Ba4ZnAg2Al (C2) | DFT-PBEsol | cell volume per atom 34.3 Å³ per atom
MoNi3 (Pmmn), -2.4% biaxial strain parallel to (010) | DFT-PBEsol | cell volume per atom 11.1 Å³ per atom; vs measured: unstrained MoNi3 (Pmmn): volume = 11.90 Å³/atom (diffraction)
AsSbSeTe2 (C2), under an applied pressure of 3 GPa | PET-MAD-S 1.6 (machine-learned potential) | cell volume per atom 28.2 Å³ per atom
La2YScO6 (P-6m2), uniaxial strain ε = -2% along [0001] | PET-OMat-S (machine-learned potential) | cell volume per atom 19.6 Å³ per atom
L12 Pt3Ge | DFT-HSE06 | cell volume per atom 15.1 Å³ per atom
Ti4ZrFe5 (P4/mmm), under an applied pressure of 6 GPa | PET-OMat-S (machine-learned potential) | cell volume per atom 13.0 Å³ per atom
La3Cu (Pnma), +0.75% biaxial strain parallel to (001) | DFT-PBEsol | cell volume per atom 29.5 Å³ per atom
PbSn2HgS4 (Cmmm) | DFT-r2SCAN | cell volume per atom 24.1 Å³ per atom